r2SCANh gives CrCd8Ge7P16 (I-4) a theoretical band-gap energy of 1.08 eV.
r2SCAN+rVV10 gives SrHfAs2 (R-3m) an elongation of the Wulff polyhedron of 1.07, an equilibrium morphology flatness of 1, a Wulff area ratio A_{hkl}/A_total for the dominant form of 100 %, a surface energy weighted by Wulff facet area fractions of 0.74 J/m², a formation energy E_f of 5 nm NPs of -1.173 eV per atom and an equilibrium morphology sphericity of 0.81.
r²SCAN gives ZrNiIr(001) surface (Imma) (without spin polarization) an E_vac − EF of 4.10 eV.
r²SCAN predicts that Ti2CuSb3 (P-4m2) (remark: the magnetic order is undecided) has a total magnetic moment per atom of 0.07 μ_B/atom.
r²SCAN predicts that a neutral Al vacancy in rhombohedral BiAlO3 (R3c) has a vacancy-induced change in total magnetic moment of 1 μB.
r²SCAN gives Mo3N2 (C2/m) a cell volume per atom of 11.2 Å3/atom.
r2SCAN+U gives the (211) surface of inverse spinel NiFe2O4 (Imma) (remark: may be polar) a surface energy σ of 1.64 J/m².
r²SCAN gives PmZn2Al2 (I4/mmm) a bulk modulus of 87 GPa.
HSE06, as a correction to r2SCAN+rVV10 gives SrCu2GeSe4(010) surface (Ama2) (remark: from the mean of two faces 1.4 eV apart; about 0.5 eV more on a face of like energy) a HSE06 ionization potential of 4.97 eV and an E_vac − E_CBM (HSE06, most stable face) of 3.26 eV.
r2SCAN+rVV10 gives Ti3Sn (Pm-3m) a cell volume per atom of 18.2 Å3/atom.
r²SCAN predicts that bismuth trichloride (Pnma) (without spin polarization) has a cell volume per atom of 27.8 Å3/atom. When BiCl3 (Pna21) is measured, the volume is 27.58 Å³/atom (diffraction).
BEEF-vdW gives Nb5Ge (Cmmm) a D_calc of 8.41 g/cm^3, an energy above the convex hull of competing phases of 65 meV atom⁻¹ and a total density of states (TDOS) at EF of 0.82 per eV per atom.
r²SCAN gives NbMo4Si3(301) surface (I4/mcm) an E_vac − EF of 4.32 eV.
r2SCAN+rVV10 gives CuGa2AsTe2 (Cm) a bulk modulus of 61 GPa.
RPA, on RPBE's structures predicts that ZrGa(001) surface (I41/amd) has an adsorption energy of CO in the random phase approximation of -1.34 eV.
r²SCAN predicts that HfMoN2(101) surface (Pnma) has an E_vac − EF of 3.70 eV.
r²SCAN gives MoGe (P213) a D_calc of 9.12 g/cm^3, an energy above the convex hull of competing phases of 73 meV atom⁻¹, a cohesive energy Ec of 4.83 eV per atom and a total density of states (TDOS) at EF of 0.67 per eV per atom.
r²SCAN gives NiPdTe(210) surface (Pnma) (without spin polarization) a surface energy σ of 0.60 J/m².
r²SCAN gives Pd20Te7(01-12) surface (R-3) an E_vac − EF of 4.74 eV.
r2SCAN+rVV10 predicts that chalcopyrite CdGeP2 (I-42d) has an elongation of the Wulff polyhedron of 1, an equilibrium morphology flatness of 1.01, a Wulff area ratio A_{hkl}/A_total for the dominant form of 36 %, a surface energy weighted by Wulff facet area fractions of 0.90 J/m², a formation energy E_f of 5 nm NPs of 0.000 eV per atom and an equilibrium morphology sphericity of 0.96.
r2SCAN+rVV10 predicts that TlSrCl3 (Cmcm) has a bulk modulus of 25 GPa.
LDA predicts that WNi2 (Immm) has an E_form of -0.13 eV per atom.
r²SCAN predicts that chromium titanium aluminum carbide(10-14) surface (P63/mmc) has an E_vac − EF of 4.45 eV.
HSE predicts that chalcopyrite copper indium telluride has a theoretical band-gap energy of 1.03 eV. In the lab, it shows a band gap of 0.95 eV.